Calculations on the (010) surface plane of FeTa2O6 (iron(II) tantalate) (C2/m) (5.6 Å slab) with DFT-HSE06 yield a theoretical band gap of 2.66 eV.

Experiment gives CaSnN2 (R-3m) a band gap of 2.3 eV (UV-vis diffuse reflectance). With DFT-HSE06, we obtain for the calcium tin nitride CaSnN2 (I-42d) a theoretical widest gap near the Fermi level of 2.396 eV and a theoretical gap between filled and empty levels of 2.396 eV.